Within HSE06, monoclinic cobalt titanium tungsten nitride CoTi<sub>2</sub>WN<sub>5</sub> (Cm) is found to have a max. atomic moment of 2.11 μ_B, a saturation magnetisation μ_0M_s of 0.00 T and an E(lowest non-FM order) − E(FM) of -49 meV per magnetic atom.

Within r2SCAN+rVV10, monoclinic molybdenum manganese arsenide MoMn<sub>3</sub>As<sub>3</sub> (P2/m) is found to have a max. atomic moment of 3.85 μ_B, a saturation magnetisation μ_0M_s of 0.71 T, a magnitude of the spin polarisation P at the Fermi energy of 15 % and an E(lowest non-FM order) − E(FM) of -35 meV per magnetic atom.

Within r2SCAN+U, monoclinic lanthanum cobalt aluminum oxide LaCo<sub>2</sub>AlO<sub>5</sub> (C2/c) (remark: the magnetic order is undecided) is found to have a max. atomic moment of 2.59 μ_B, a saturation magnetisation μ_0M_s of 0.00 T and an E(lowest non-FM order) − E(FM) of -20.4 meV per magnetic atom.

Within HSE06, rhombohedral calcium rhodium fluoride CaRhF<sub>6</sub> (R-3) (remark: the magnetic order is undecided) is found to have a max. atomic moment of 0.62 μ_B and a saturation magnetisation μ_0M_s of 0.09 T.

Experimentally, CrB2 (P6/mmm) has an ordered moment of 0.5 μB (hexagonal C32 (AlB2-type), single crystal, for Cr, neutron scattering). AlB2-type CrB<sub>2</sub> (P6/mmm) was studied in PBEsol, where its max. atomic moment equals 1.02 μ_B, its saturation magnetisation μ_0M_s equals 0.00 T, its magnitude of the spin polarisation P at the Fermi energy equals 0.00 % and its E(lowest non-FM order) − E(FM) equals -31 meV per magnetic atom.

Within r2SCAN+U+rVV10, triclinic yttrium vanadium iodide YVI<sub>5</sub> (P-1) (remark: the magnetic order is undecided) is found to have a max. atomic moment of 2.68 μ_B, a saturation magnetisation μ_0M_s of 0.13 T and an E(lowest non-FM order) − E(FM) of 0.0 meV per magnetic atom.

Within r2SCAN+U, triclinic iron scandium ruthenium oxide FeScRuO<sub>5</sub> (P-1) is found to have a max. atomic moment of 3.75 μ_B, a saturation magnetisation μ_0M_s of 0.00 T and an E(lowest non-FM order) − E(FM) of -128 meV per magnetic atom.

monoclinic WO<sub>2</sub> was studied in r2SCAN+U, where its max. atomic moment equals 0.62 μ_B, its saturation magnetisation μ_0M_s equals 0.00 T and its E(lowest non-FM order) − E(FM) equals -183 meV per magnetic atom.

Within r²SCAN, hexagonal zirconium cobalt gallium silicide Zr<sub>3</sub>Co<sub>3</sub>GaSi<sub>2</sub> (P-62m) is found to have a max. atomic moment of 1.46 μ_B, a saturation magnetisation μ_0M_s of 0.00 T, a magnitude of the spin polarisation P at the Fermi energy of 0.00 % and an E(lowest non-FM order) − E(FM) of -23 meV per magnetic atom.

Measurements on FeBr2 (CdI2-type, P-3m1) find an ordered moment of 4.4 μB (for Fe). Measurements on FeBr2 (P-3m1) find a saturation moment per atom of 1.416 μB (in a saturating field, 4.2 K, magnetization above the metamagnetic transition at 3.15 T). orthorhombic iron bromide FeBr<sub>2</sub> (Pnnm) was studied in r2SCAN+U+rVV10, where its max. atomic moment equals 3.62 μ_B, its saturation magnetisation μ_0M_s equals 0.00 T and its E(lowest non-FM order) − E(FM) equals -35.5 meV per magnetic atom.

In the lab, CuO (monoclinic, C2/c) shows an ordered moment of 0.6 μB (for Cu). monoclinic copper oxide CuO (C2/c) was studied in r2SCAN+U, where its max. atomic moment equals 0.65 μ_B, its saturation magnetisation μ_0M_s equals 0.00 T and its E(lowest non-FM order) − E(FM) equals -68 meV per magnetic atom.

tetragonal Hf-Cu-Ag compound HfCuAg<sub>2</sub> (P4/nmm) was studied in r²SCAN (remark: the magnetic order is undecided), where its max. atomic moment equals 0.26 μ_B, its saturation magnetisation μ_0M_s equals 0.09 T, its magnitude of the spin polarisation P at the Fermi energy equals 0.00 % and its E(lowest non-FM order) − E(FM) equals 0.0 meV per magnetic atom.

Mn2Au3Sb3 (C2/m) was studied in r2SCAN+rVV10, where its max. atomic moment equals 4.02 μ_B, its saturation magnetisation μ_0M_s equals 0.00 T, its magnitude of the spin polarisation P at the Fermi energy equals 0.00 % and its E(lowest non-FM order) − E(FM) equals -19 meV per magnetic atom.

Within r²SCAN, Li4CoFeS4 (Pc) is found to have a max. atomic moment of 3.29 μ_B, a saturation magnetisation μ_0M_s of 0.00 T, a magnitude of the spin polarisation P at the Fermi energy of 0.00 % and an E(lowest non-FM order) − E(FM) of -108 meV per magnetic atom.

Within r²SCAN, tetragonal Nb-Cr-Al compound NbCr<sub>4</sub>Al<sub>7</sub> (P4/mmm) is found to have a max. atomic moment of 3.10 μ_B, a saturation magnetisation μ_0M_s of 0.00 T, a magnitude of the spin polarisation P at the Fermi energy of 0.00 % and an E(lowest non-FM order) − E(FM) of -168 meV per magnetic atom.

tetragonal Ta-V-Bi compound Ta<sub>2</sub>VBi (P4/nmm) was studied in r2SCAN+rVV10, where its max. atomic moment equals 1.35 μ_B, its saturation magnetisation μ_0M_s equals 0.00 T, its magnitude of the spin polarisation P at the Fermi energy equals 0.00 % and its E(lowest non-FM order) − E(FM) equals -56 meV per magnetic atom.